Simulation summary

orthorhombic LaGaO3 [Pnma] by BLYP → formation enthalpy -2.7 eV/atom
K2Te [Fm-3m] by rev-vdW-DF2 → computed electronic band gap 2.0 eV
NiWO4 [P2/c] by r²SCAN+U (remark: without LO-TO splitting) → highest optical phonon frequency at Γ 893 1/cm [measured: highest zone-centre phonon = 890 cm⁻¹ (wolframite, monoclinic P2/c, powder, Raman spectroscopy)]
Nd2Ti2O7 [P21] by DFT-LDA → ε_inf 5.65
Ba4Cu3Ge20 [Pm-3n] by revPBE+D3 → compressional wave velocity vp 4.07 km/s, transverse sound velocity vt 2.15 km/s, θD 253 K [measured: Debye temperature = 306 K (clathrate, calorimetric, heat capacity)]
Sb5O7I [P21/c] by DFT (PBE) → formation enthalpy -1.2 eV/atom
L12 LaPd3 by DFT (PBE) → average volume per atom 19 Å³/atom [measured: volume = 18.89 Å³/atom (diffraction)]
cubic BaSnO3 [Pm-3m] by DFT (r2SCAN) → average volume per atom 14 Å³/atom [measured: volume = 13.87 Å³/atom (diffraction)]
Ba3Ta2Se9 [P21/c], at the r2SCAN+rVV10 geometry by PBEsol-1/2 → computed smallest direct band-gap energy Eg,dir 1.97 eV [measured: band gap = 1.6 eV (monoclinic Ba3TM2Se9 type, powder, 298 K, UV-vis diffuse reflectance)]
1T-CrTe2 by RPBE → average volume per atom 36 Å³/atom
ZrNiSn half-Heusler by optB88-vdW → formation enthalpy -0.7 eV/atom
MgCr2O4 [Cmcm] by r²SCAN+D3 → shear modulus of a randomly oriented polycrystal 110 GPa, E (polycrystalline average) 280 GPa, ν (polycrystalline) 0.278, stiffness matrix element C11 402 GPa, stiffness matrix element C12 129 GPa, stiffness matrix element C13 81.1 GPa
MnV2O4 [Fd-3m] by HSE06+D3 (remark: D3 may have made this false) → average volume per atom 11 Å³/atom [measured: volume = 11.04 Å³/atom (diffraction)]
Ni2SiO4 [Fd-3m] by LAK → stiffness matrix element C33 343 GPa, stiffness matrix element C44 106 GPa, stiffness matrix element C66 106 GPa [measured: C44 = 106 GPa (spinel, single crystal, 298 K)]
orthorhombic BaBr2 by SCAN → average volume per atom 34 Å³/atom [measured: volume = 33.90 Å³/atom (diffraction)]
Na2In2SiS6 [Cc] by DFT (PBE) → computed smallest direct band-gap energy Eg,dir 2.28 eV [measured: band gap = 3.27 eV (monoclinic)]
Cs2AgInCl6 double perovskite [Fm-3m] by r²SCAN+D4 → unit-cell edge length a 10.473 Å [measured: a = 10.481 Å (cubic double perovskite (elpasolite), powder XRD)]
rock salt RbCl by r²SCANh → static relative permittivity 5 [measured: static permittivity = 5 (NaCl type)]
HgTe [F-43m] by DFT (PBEsol) → shear modulus of a randomly oriented polycrystal 14.2 GPa, E (polycrystalline average) 38.4 GPa, ν (polycrystalline) 0.348, stiffness matrix element C11 52.6 GPa, stiffness matrix element C12 36.8 GPa, stiffness matrix element C13 36.8 GPa [measured: shear modulus = 14.7 GPa, Young's modulus = 39.4 GPa (290 K, Hill average from single-crystal stiffnesses), Poisson's ratio = 0.35 (290 K, Hill average from single-crystal stiffnesses), C11 = 53.6 GPa (cubic), C12 = 36.6 GPa (zinc blende, 300 K)]
CrB-type ScSi [Cmcm] by PBE+D3 → average volume per atom 17 Å³/atom
C11b WSi2 by revPBE → stiffness matrix element C33 522 GPa, stiffness matrix element C44 196 GPa, stiffness matrix element C66 196 GPa [measured: C33 = 552.3 GPa, C44 = 211.6 GPa, C66 = 217.5 GPa]
dhcp La [P63/mmc] by r²SCANh → average volume per atom 38 Å³/atom [measured: volume = 37.42 Å³/atom (diffraction)]
CsInTe2 [C2/c] by r²SCANh → formation enthalpy -1.0 eV/atom
fcc Ag by r²SCAN+D4 → shear modulus of a randomly oriented polycrystal 31.5 GPa, E (polycrystalline average) 86.3 GPa, ν (polycrystalline) 0.369, stiffness matrix element C11 132 GPa, stiffness matrix element C12 98.8 GPa, stiffness matrix element C13 98.8 GPa [measured: shear modulus = 30 GPa (fcc), Young's modulus = 75.8 GPa (298 K), Poisson's ratio = 0.367 (fcc), C11 = 119 GPa (single crystal), C12 = 91.5 GPa (single crystal, 293 K, ultrasonic)]